triclinic Bi4O7 [P-1] by DD-RSH-CAM with spin-orbit coupling -> calculated excess of the least direct gap over the band gap by DD-RSH-CAM 0.11 eV
trigonal Fe2Co3Ga [P-3m1] by r2SCAN meta-GGA -> density 8.69 g/cm³, energy above competing phases 5 meV/atom, cohesive energy 4.62 eV/atom, states at Fermi level 0.19 per eV per atom
Na3SbTe3 [P213], (110) surface by r2SCAN+rVV10 -> surface energy 0.34 J/m2
Hf4CuSi4 [C2/m] by r2SCAN meta-GGA -> volume 16.3 Å³/atom; vs observed: volume 16.43 Å³/atom (296 K, diffraction)